Computed values

At the PBEsol+D3 level, C8H12N4 (P-1) (remark: doubtful) shows a hole mass (harmonic mean over directions) of 9.200 m_e.
At the PET-OMat-S (machine-learned potential) level, La4Ti3O12 (R-3) (+0.8% biaxial strain in the (0001) plane) shows a volume of 12.7 Å³ per atom. When unstrained La4Ti3O12 (R-3) is measured, the volume is 12.33 Å³/atom (diffraction).
At the PBEsol level, ScBi3V2O9 (C2/m) shows a mean distance from the V site to its 6 nearest neighbours of 1.951 Å.
According to HSE06, Sc4SiSe2S (Pmmm) has a calculated band gap of 0.00 eV.
At the LDA+SOC level, RhAl2Cu2 (P4/m) (under biaxial strain of -1.5% in the (001) plane) shows a calculated band gap of 0.00 eV.
According to PBEsol, KMgCuO2 (P2/c) has a formation energy of -1.58 eV per atom.
According to RPA@r²SCAN, rutile (TiO2) has a formation energy of -3.19 eV per atom. Experimentally, it has a formation enthalpy of -945 kJ/mol (rutile, 298 K).
According to r²SCANh, CaZnV2O7 (C2) has a calculated band gap of 4.12 eV.
At the vdW-DF-cx level, AgIn8Bi2 (C2/m) (-1.2% biaxial strain in the (100) plane) shows a density of states within about 0.4 eV of the Fermi level of 0.441 states/eV per atom.
At the r2SCAN level, Zn7S3Te4 (R3m) shows a lattice constant a of 4.115 Å, a lattice constant c of 70.41 Å, a density of 5.136 g/cm³ and a mean distance to the nearest neighbour of 2.456 Å.
At the PET-MAD-S 1.6+D3(BJ) (machine-learned potential) level, BiTeF (P6_3mc) shows a volume of 27.0 Å³ per atom.
According to r²SCAN+D3(BJ), AuF3 (C2/m) has a median energy of the optical transitions of 6.307 eV.
According to N12, CuTi2Te4 (C2/m) has a volume of 22.3 Å³ per atom.
According to LDA, monoclinic benzene (C6H6) (P2_1/c) (pressurized to 1 GPa) has an electron effective mass of 1.07 electron masses.
According to r2SCAN, HfZr7C4As (R3m) has a volume of 17.7 Å³ per atom.
At the PBEsol level, TlHgBr3 (Pm-3m) shows a density of states within about 0.2 eV of the Fermi level of 0.161 states/eV per atom.
According to PBEsol, BaCu2O2 (I41/amd) has a volume of 16.0 Å³ per atom. In the lab, it shows a volume of 16.48 Å³/atom (diffraction).
According to PBEsol, Ba2LaRuO6 (R-3) (+1.6% axial strain in the [1-100] direction) has a largest spin moment on one atom of 1.498 μB, an energy relative to the unstrained cell of 0.755 meV/atom and a uniaxial stress, positive in tension of 1.466 GPa. As measured, unstrained Ba2LaRuO6 (P-1) has an ordered moment of 1.96 μB (powder, for Ru, neutron diffraction).
At the HSE12s level, CaSi2 (P4_2/mnm) shows a calculated band gap of 0.00 eV. When CaSi2 (Cc type, tetragonal) is measured, the band gap is 0 eV (a metal, no gap).
According to SevenNet-0 (machine-learned potential), TaCu8 (I4/mmm) has a formation energy of 0.08 eV per atom.
According to r2SCAN, InAl2AsSb2 (Cm) has a volume of 28.8 Å³ per atom.
At the r2SCAN level, ReRuFeAl (F-43m) (remark: doubtful) shows a volume of 13.5 Å³ per atom.
According to PET-MAD-S 1.6 (machine-learned potential), V3Se (I-42m) (+1.5% axial strain in the [001] direction) has a volume of 13.6 Å³ per atom.
At the PBEsol+DMFT level, Ti2CrIr2CuGa2 (P-4m2) (+1.5% axial strain in the [100] direction) shows a largest lasting moment of a d shell in the paramagnet of 1.483 μB, a largest instantaneous moment of a d shell of 2.400 μB and a mass enhancement of the quasiparticles of 2.182.
According to PBEsol, BaCdGeS4 (P2_1/m) has an onset of strong absorption (10 per μm) of 3.045 eV, a reflectance at 589 nm of 23.42 %, a refractive index at 589 nm of 2.875, an extinction coefficient at 589 nm of 0.034, a refractive index at 193 nm of 2.104 and an extinction coefficient at 193 nm of 2.172.
According to PET-MAD-S 1.6 (machine-learned potential), K2TlInSb2 (Cm) has a shear modulus (Hill average) of 8.70 GPa, a Young's modulus (Hill average) of 22.79 GPa, a Poisson's ratio (Hill average) of 0.309, a longitudinal speed of sound in a polycrystal of 2.572 km/s, a transverse speed of sound in a polycrystal of 1.352 km/s and an elastic Debye temperature of 134.8 K.
At the r2SCAN level, NdZnAl (P-62m) shows a formation energy of -0.42 eV per atom.
According to PET-OMat-S (machine-learned potential), NiAuSn8 (C222) has a lowest optical phonon at the zone centre (negative if imaginary) of 38.44 cm⁻¹.
At the PBEsol level, GaAl4Sb5 (I-4m2) (remark: without LO-TO splitting) shows a highest zone-center phonon of 335 cm⁻¹.
At the MACE-MPA-0 (machine-learned potential) level, W4Ni (I4/m) (under biaxial strain of -3% in the (001) plane) shows a volume of 14.8 Å³ per atom.
At the r2SCAN level, B20 RuGe (P213) shows a lattice constant a of 4.857 Å, a density of 10.07 g/cm³ and a mean distance to the nearest neighbour of 2.450 Å. In the lab, it shows a = 4.847 Å (X-ray diffraction).
According to HSE06, BaRhO6I (P312) has a calculated band gap of 3.40 eV.